Simulation summary

At the PBE+D3(BJ) level, WSSe (P3m1, trigonal) (under biaxial strain of +2.4% in the (0001) plane) shows a lattice constant a of 3.290 Å, a lattice constant c of 24.69 Å, a density of 8.460 g/cm³, a mean distance to the nearest neighbour of 2.477 Å, a shortest distance from S to its first shell of neighbours of 2.429 Å and a longest distance from S to its first shell of neighbours of 2.439 Å.
According to r2SCAN+D3(BJ), NbMo$_{3}$S$_{8}$ (Pmm2, orthorhombic) (under biaxial strain of +2.4% in the (010) plane) has a lattice constant a of 3.292 Å, a lattice constant b of 12.07 Å, a lattice constant c of 5.704 Å, a density of 4.668 g/cm³, a mean distance to the nearest neighbour of 2.427 Å and a shortest distance from S to its first shell of neighbours of 2.417 Å.
At the DFT-PBEsol level, Si5Ge3 (P-43m) shows a lattice constant a of 5.527 Å, a density of 3.525 g/cm³, a mean distance to the nearest neighbour of 2.380 Å, a shortest distance from Ge to its first shell of neighbours of 2.402 Å and a longest distance from Ge to its first shell of neighbours of 2.402 Å.
In the lab, CsCl (CsCl type, Pm-3m) at ambient pressure shows a = 4.11 Å. In the lab, CsCl (Pm-3m) at ambient pressure shows a density of 3.988 g/cm³ (single crystal, 298 K). At the DFT-PBEsol level, alpha-cesium chloride (Pm$\bar{3}$m, cubic) (pressure: 1.5 GPa) shows a lattice constant a of 3.981 Å, a density of 4.432 g/cm³, a mean distance to the nearest neighbour of 3.447 Å, a shortest distance from Cl to its first shell of neighbours of 3.447 Å, a longest distance from Cl to its first shell of neighbours of 3.447 Å and a change in volume of -6.528 %.
According to DFT-PBE, Zr$_{2}$TiVSi$_{4}$ (Pmmm, orthorhombic) has a lattice constant a of 3.704 Å, a lattice constant b of 4.549 Å, a lattice constant c of 7.573 Å, a density of 5.122 g/cm³, a mean distance to the nearest neighbour of 2.599 Å and a shortest distance from Ti to its first shell of neighbours of 2.552 Å.
At the DFT-PBEsol level, Si5Ge2Sn3 (R3m) (-3% biaxial strain in the (0001) plane) shows a lattice constant a of 3.957 Å, a lattice constant c of 51.92 Å, a density of 4.540 g/cm³, a mean distance to the nearest neighbour of 2.443 Å, a shortest distance from Si to its first shell of neighbours of 2.353 Å and a longest distance from Si to its first shell of neighbours of 2.542 Å.
According to DFT-PBE, Ta3W2C5 (I4/mmm) (-1.6% biaxial strain in the (001) plane) has a lattice constant a of 3.086 Å, a lattice constant c of 22.38 Å, a density of 15.12 g/cm³, a mean distance to the nearest neighbour of 2.183 Å, a shortest distance from W to its first shell of neighbours of 2.183 Å and a longest distance from W to its first shell of neighbours of 2.260 Å.
According to DFT-PBE, Fe$_{6}$Co$_{5}$Ni (Pmmm, orthorhombic) (ε_[010] = -1.6%, uniaxial) has a lattice constant a of 2.879 Å, a lattice constant b of 5.600 Å, a lattice constant c of 8.546 Å, a density of 8.296 g/cm³, a mean distance to the nearest neighbour of 2.458 Å and a shortest distance from Co to its first shell of neighbours of 2.454 Å.
According to DFT-PBEsol, HfZrTiN$_{3}$ (P3m1, trigonal) (under biaxial strain of -3% in the (0001) plane) has a lattice constant a of 3.042 Å, a lattice constant c of 7.837 Å, a density of 9.508 g/cm³, a mean distance to the nearest neighbour of 2.163 Å, a shortest distance from Zr to its first shell of neighbours of 2.241 Å and a longest distance from Zr to its first shell of neighbours of 2.258 Å.
At the DFT (LDA) level, In6AlAs4Sb3 (Imm2) (-1% biaxial strain in the (001) plane) shows a lattice constant a of 4.326 Å, a lattice constant b of 4.340 Å, a lattice constant c of 43.34 Å, a density of 5.636 g/cm³, a mean distance to the nearest neighbour of 2.637 Å and a shortest distance from In to its first shell of neighbours of 2.622 Å.
According to DFT-PBEsol, RuAl$_{2}$Co (Fm$\bar{3}$m, cubic) (pressure: 15 GPa) has a lattice constant a of 5.689 Å, a density of 7.717 g/cm³, a mean distance to the nearest neighbour of 2.464 Å, a shortest distance from Al to its first shell of neighbours of 2.464 Å, a longest distance from Al to its first shell of neighbours of 2.464 Å and a change in volume of -6.207 %.
At the DFT-PBE level, Sn4S7Se (R3m) (+1% uniaxial strain along [0001]) shows a lattice constant a of 7.519 Å, a lattice constant c of 18.41 Å, a density of 4.300 g/cm³, a mean distance to the nearest neighbour of 2.616 Å, a shortest distance from S to its first shell of neighbours of 2.603 Å and a longest distance from S to its first shell of neighbours of 2.616 Å.
According to DFT-PBE, PtNi$_{3}$Ge$_{2}$Si$_{2}$ (P4mm, tetragonal) (under biaxial strain of -1% in the (001) plane) has a lattice constant a of 3.276 Å, a lattice constant c of 9.868 Å, a density of 8.977 g/cm³, a mean distance to the nearest neighbour of 2.389 Å, a shortest distance from Pt to its first shell of neighbours of 2.478 Å and a longest distance from Pt to its first shell of neighbours of 2.854 Å.
According to DFT-PBE, ordered Sn$_{0.5}$Ge$_{0.5}$O$_{2}$ (Cmmm, orthorhombic) (ε_[010] = +1.5%, uniaxial) has a lattice constant a of 6.543 Å, a lattice constant b of 6.745 Å, a lattice constant c of 3.073 Å, a density of 6.253 g/cm³, a mean distance to the nearest neighbour of 1.956 Å and a shortest distance from O to its first shell of neighbours of 1.917 Å.
At the PBE+U level, BiMn$_{2}$SbO$_{6}$ (Cmcm, orthorhombic) shows a lattice constant a of 8.367 Å, a lattice constant b of 13.44 Å and a lattice constant c of 5.707 Å.
Experimentally, Zr0.5Ti0.5O2 (orthorhombic, Pbcn) at ambient pressure has a density of 5.15 g/cm³ (theoretical density from unit cell). According to DFT-PBEsol, ordered Zr$_{0.5}$Ti$_{0.5}$O$_{2}$ (P$\bar{4}$m2, tetragonal) (pressure: 8 GPa) has a lattice constant a of 3.447 Å, a lattice constant c of 5.044 Å, a density of 5.628 g/cm³, a mean distance to the nearest neighbour of 1.977 Å, a shortest distance from Zr to its first shell of neighbours of 2.007 Å and a longest distance from Zr to its first shell of neighbours of 2.007 Å.
In the lab, PbZrO3 (Amm2) shows a = 4.134, b = 5.89, c = 5.897 Å (diffraction, on the paper's own axes). In the lab, PbZrO3 (Pbam) shows a density of 8.3 g/cm³. At the DFT-PBE level, PbZrO3 (Amm2) shows a lattice constant a of 4.163 Å, a lattice constant b of 5.920 Å, a lattice constant c of 6.073 Å, a density of 7.687 g/cm³ and a mean distance to the nearest neighbour of 2.113 Å.
Experiment gives CaMoO3 (perovskite type, Pnma) at ambient pressure a density of 5.171 g/cm³ (X-ray cell volume). According to DFT-r2SCAN, CaMoO$_{3}$ (Pm$\bar{3}$m, cubic) (pressure: 20 GPa) has a lattice constant a of 3.823 Å, a density of 5.468 g/cm³, a mean distance to the nearest neighbour of 2.070 Å and a mean distance from the Ca site to its 12 nearest neighbours of 2.703 Å.
At the PBE+D3(BJ) level, SnCdO$_{2}$ (P4mm, tetragonal) (pressure: 4.5 GPa) shows a lattice constant a of 3.924 Å, a lattice constant c of 3.953 Å, a density of 7.179 g/cm³, a mean distance to the nearest neighbour of 2.201 Å, a shortest distance from O to its first shell of neighbours of 2.187 Å and a longest distance from O to its first shell of neighbours of 2.244 Å.
At the DFT-PBE level, SrIBr (P4/nmm) (at 1 GPa) shows a lattice constant a of 5.438 Å, a lattice constant c of 7.649 Å, a density of 4.323 g/cm³, a mean distance to the nearest neighbour of 3.298 Å, a shortest distance from I to its first shell of neighbours of 3.409 Å and a longest distance from I to its first shell of neighbours of 3.845 Å.
At the DFT-PBEsol level, a two-dimensional structure of NbWSe$_{4}$ shows a lattice constant a of 3.355 Å, a lattice constant b of 5.806 Å, a mean distance to the nearest neighbour of 2.538 Å, a height between the outermost atoms of 3.404 Å, a shortest distance from W to its first shell of neighbours of 2.524 Å and a longest distance from W to its first shell of neighbours of 2.545 Å.
According to DFT-PBE, AsAl2BN4 (Pm) (+1.5% biaxial strain in the (001) plane) has a lattice constant a of 5.266 Å, a lattice constant b of 2.928 Å, a lattice constant c of 5.172 Å, a density of 4.076 g/cm³, a mean distance to the nearest neighbour of 1.772 Å and a shortest distance from N to its first shell of neighbours of 1.524 Å.
According to DFT-PBE, TaNb$_{2}$Fe$_{9}$ (P6$_{3}$mc, hexagonal) has a lattice constant a of 4.773 Å and a lattice constant c of 15.58 Å.
According to rev-vdW-DF2, ordered W$_{0.5}$Mo$_{0.5}$Se$_{0.25}$Te$_{1.75}$ (P3m1, trigonal) has a lattice constant a of 3.516 Å, a lattice constant c of 27.97 Å, a density of 8.491 g/cm³, a mean distance to the nearest neighbour of 2.710 Å, a shortest distance from W to its first shell of neighbours of 2.582 Å and a longest distance from W to its first shell of neighbours of 2.746 Å.
At the DFT-PBEsol level, ordered Ge$_{0.25}$Si$_{0.75}$O$_{2}$ (C2, monoclinic) (ε_[100] = -0.8%, uniaxial) shows a lattice constant a of 7.022 Å, a lattice constant b of 7.078 Å, a lattice constant c of 6.970 Å, a density of 2.731 g/cm³, a mean distance to the nearest neighbour of 1.644 Å and a shortest distance from O to its first shell of neighbours of 1.630 Å.
Experimentally, unstrained CuGaSe2 (chalcopyrite, I-42d) has a density of 5.56 g/cm³. According to DFT-PBEsol, CuGaSe2 (P4/mmm) (-1.5% uniaxial strain along [001]) has a lattice constant a of 3.716 Å, a lattice constant c of 5.088 Å, a density of 6.884 g/cm³, a mean distance to the nearest neighbour of 2.544 Å, a shortest distance from Cu to its first shell of neighbours of 2.544 Å and a longest distance from Cu to its first shell of neighbours of 2.627 Å.
At the DFT-PBEsol level, Ag$_{2}$CuSn (Pmn2$_{1}$, orthorhombic) (pressure: 4 GPa) shows a lattice constant a of 4.572 Å, a lattice constant b of 4.931 Å, a lattice constant c of 5.755 Å, a density of 10.19 g/cm³, a mean distance to the nearest neighbour of 2.780 Å and a shortest distance from Cu to its first shell of neighbours of 2.797 Å.
At the DFT-PBEsol level, ordered Sn$_{0.75}$Ge$_{0.25}$O$_{2}$ (Pmmm, orthorhombic) (under biaxial strain of -1.5% in the (001) plane) shows a lattice constant a of 3.095 Å, a lattice constant b of 6.509 Å, a lattice constant c of 6.706 Å, a density of 6.843 g/cm³, a mean distance to the nearest neighbour of 1.976 Å and a shortest distance from Ge to its first shell of neighbours of 1.903 Å.
At the DFT-r2SCAN level, TaWCo6 (P4/mmm) (+0.8% biaxial strain in the (001) plane) shows a lattice constant a of 3.610 Å, a lattice constant c of 7.108 Å, a density of 12.88 g/cm³, a mean distance to the nearest neighbour of 2.515 Å, a shortest distance from W to its first shell of neighbours of 2.503 Å and a longest distance from W to its first shell of neighbours of 2.552 Å.
Experiment gives Ga (Cmce) a = 4.521, b = 7.662, c = 4.527 Å (293 K, on the paper's own axes). Experiment gives unstrained Ga (orthorhombic, A11, Cmce) a density of 5.907 g/cm³. According to DFT-PBEsol, gallium-I (ε_[010] = +1.6%, uniaxial) has a lattice constant a of 4.479 Å, a lattice constant b of 7.769 Å, a lattice constant c of 4.502 Å, a density of 5.913 g/cm³, a mean distance to the nearest neighbour of 2.514 Å and a shortest distance from Ga to its first shell of neighbours of 2.514 Å.
At the r2SCAN+rVV10 level, MgSnSeTe (P$\bar{6}$m2, hexagonal) (pressure: 1 GPa) shows a lattice constant a of 4.441 Å, a lattice constant c of 16.05 Å, a density of 4.236 g/cm³, a mean distance to the nearest neighbour of 2.697 Å, a shortest distance from Mg to its first shell of neighbours of 2.642 Å and a longest distance from Mg to its first shell of neighbours of 2.688 Å.
According to PBE+D3(BJ), Ca$_{3}$Ga$_{2}$O$_{5}$Cl$_{2}$ (I4/mmm, tetragonal) has a lattice constant a of 3.829 Å, a lattice constant c of 23.14 Å, a density of 4.018 g/cm³, a mean distance to the nearest neighbour of 2.221 Å, a shortest distance from Ca to its first shell of neighbours of 2.401 Å and a longest distance from Ca to its first shell of neighbours of 2.894 Å.